First-principles data

r²SCAN gives zinc-blende BP [F-43m] (remark: without LO-TO splitting) a highest phonon wavenumber at q = 0 (without LO–TO splitting) of 820 cm-1. Experiment gives it a highest zone-centre phonon of 794 cm⁻¹ (zinc blende, 300 K, Raman scattering).

rSCAN gives TiVSi2 [Pmmm] (remark: doubtful) an average Fermi velocity of 3.906 10⁵ m/s.

LDA gives a 2D slab of NiFePBr (remark: doubtful) a work function of 4.86 eV.

GFN1-xTB (tight binding) gives ordered Hf₀.₂₅Zr₀.₇₅S₂ [P1, no. 1] (under uniaxial strain of -2.4% in the [100] direction) a harmonic mean of the directional hole effective masses of 0.692 m_0, an E(ε) − E(0) of 3.009 meV/atom and a uniaxial stress σ (positive in tension) of -1.843 GPa.

GGA-PBE gives SnGeSeTe [R3m, no. 160] (under uniaxial strain of +3% in the [0001] direction) a mean strain normal to the load axis of -0.589 %.

GGA-PBE gives CoCrF₄ [Cmmm, no. 65] a ρ of 4.255 g cm⁻³, an average distance from each atom to its closest neighbor of 2.015 Å, an a-axis length of 6.603 Å, a b-axis length of 6.698 Å, a cell length c of 3.299 Å and a mean distance between the chromium site and the 6 closest atoms of 2.043 Å.

optB88-vdW predicts that ordered Si₀.₅Ge₀.₅ [P6₃/mmc, no. 194] has a polycrystalline longitudinal sound velocity of 4.605 km s⁻¹, a transverse wave speed cT in a polycrystalline solid of 2.344 km s⁻¹ and a Debye temperature from elastic constants of 291.4 K.

HSE06 gives In₄YSc₃N₈ [P3m1, no. 156] (biaxially strained by -3% in the (112̄0) plane) a theoretical Eg (direct) of 1.736 eV.

LDA gives AlSiGeTaO₈ [I4̄m2, no. 119] (biaxially strained by +0.5% in the (001) plane) an E(ε) − E(0) of 0.587 meV/atom and a half-trace of the in-plane stress tensor (compression negative) of 2.259 GPa.

r²SCAN predicts that Mg₃SnSe₂Te₂ [Pmmm, no. 47] (remark: doubtful) has a mean density of states in a window of roughly ±0.2 eV centred on EF of 0.038 states/eV per atom.

GGA-PBEsol predicts that ScZn₃B [Pm3̄m, no. 221] has a formation energy per atom of 0.19 eV per atom.

LDA predicts that Ta4NbC5 [R-3m] (+3% biaxial strain in the (0001) plane) has a volume per atom of 11.2 Å^3/atom.

HSEsol gives ordered PbS₀.₂Te₀.₈ [I4/mmm, no. 139] (pressure: 4.5 GPa) a theoretical Eg of 0.34 eV.

HSE06+D3(BJ) gives ordered Cd₀.₅Hg₀.₅Se [P3m1, no. 156] a theoretical Eg of 0.64 eV.

SCAN gives TaWCSi [C2/m] (+2.4% biaxial strain in the (001) plane) a volume per atom of 13.3 Å^3/atom.

WC gives Fe₂CoNiB₄ [Pm, no. 6] a magnetic moment of 0.13 μB/atom.